Calculated properties

M-type LuTaO4 (space group C2/c)
functional: HSE
theoretical smallest direct gap: 5.896 eV

GaAl2N3 (space group P3m1), -2% biaxial strain in the (0001) plane
functional: vdW-DF-cx
theoretical smallest direct gap: 3.253 eV
experiment: GaAl2N3 (alloy, P63mc): band gap = 4.87 eV (film, optical transmittance and reflectance)

CuPt-ordered InAlP2, +2% uniaxial strain along [0001], other dimensions held
functional: HSE
theoretical smallest direct gap: 2.202 eV
experiment: Al0.5In0.5P (alloy, F-43m): smallest direct gap = 2.69 eV (film, 5 K)

hexagonal PdO2 (palladium dioxide) (space group P63mc, #186), +0.5% biaxial strain in the (0001) plane
functional: rMGGAC
theoretical smallest direct gap: 1.896 eV

rhombohedral In4Al3P4As3 (space group R3m, #160)
functional: HSE
theoretical smallest direct gap: 1.554 eV

rhombohedral lanthanum indium telluride LaInTe2 (space group R3m, #160), +1% uniaxial strain along [11-20]
functional: DFT-LDA
theoretical smallest direct gap: 1.105 eV

rhombohedral SnZn4Se4Te (space group R3m, #160)
functional: r²SCAN
theoretical smallest direct gap: 1.240 eV

YAl3C3 (space group P63/mmc)
functional: r²SCAN
theoretical smallest direct gap: 1.235 eV

cubic Cs3TeH (space group Pm-3m, #221)
functional: r²SCAN
theoretical smallest direct gap: 2.826 eV

rhombohedral MgI2 (magnesium iodide) (space group R-3m, #166)
functional: DSH
theoretical smallest direct gap: 5.777 eV

ZnBiO2I (space group I4mm)
functional: DD-r2SCANH
theoretical smallest direct gap: 3.372 eV

rhombohedral CdZn4Se4Te (space group R3m, #160), at 2 GPa
functional: HSE
theoretical smallest direct gap: 0.715 eV

orthorhombic indium bismuth oxide InBiO4 (space group Cmmm, #65), -0.75% biaxial strain in the (001) plane
functional: HISS
theoretical smallest direct gap: 2.251 eV
total energy per atom referenced to zero strain: 1.254 meV atom⁻¹
average in-plane stress (tensile positive): -2.108 GPa

trigonal potassium scandium niobium oxide K3ScNb2O8 (space group P-3m1, #164), on the lattice of K3LuNb2O8
functional: B3LYP+SOC
theoretical smallest direct gap: 5.973 eV

cubic cesium lithium aluminum chloride Cs2LiAlCl6 (space group Fm-3m, #225), at 1.5 GPa
functional: PBE0-1/3
theoretical smallest direct gap: 6.916 eV

rhombohedral MgZn4Se3Te2 (space group R3m, #160), -2% biaxial strain in the (0001) plane
functional: HSE
theoretical smallest direct gap: 1.490 eV
total energy per atom referenced to zero strain: 6.967 meV atom⁻¹
average in-plane stress (tensile positive): -2.189 GPa

GaTaO4 (space group Cmmm), +3% uniaxial strain along [100], other dimensions held
functional: GGA-PBEsol
theoretical smallest direct gap: 1.835 eV

tetragonal silver indium tin selenide AgInSnSe4 (space group I-4, #82)
functional: HSE
theoretical smallest direct gap: 1.634 eV

InAl3N4 (space group P3m1), +3% uniaxial strain along [0001], other dimensions held
functional: HSE
theoretical smallest direct gap: 2.267 eV

trigonal Sn3Pt2S8Se2 (space group P3m1, #156)
functional: DD-r2SCANH
theoretical smallest direct gap: 2.152 eV

trigonal Mg2SiO4 (magnesium orthosilicate) (space group P-3m1, #164)
functional: GW (G₀W₀@r2SCAN)
theoretical smallest direct gap: 7.859 eV
experiment: Mg2SiO4 (forsterite, Pnma): band gap = 8.8 eV (298 K, approximate value)

CaAl2S4 (space group I422), on the lattice of SrAl2S4
functional: GGA-PBEsol
theoretical smallest direct gap: 3.610 eV
experiment: CaAl2S4 (Fddd): optical gap = 4.83 eV (at 13 K, by optical absorption, on a single crystal)

monoclinic LaBrClI (space group Pm, #6), +2.25% shear strain between [100] and [010]
functional: r²SCAN
theoretical smallest direct gap: 2.997 eV

rhombohedral Be2Zn3SSe4 (space group R3m, #160), at 2 GPa
functional: r2SCAN0
theoretical smallest direct gap: 4.201 eV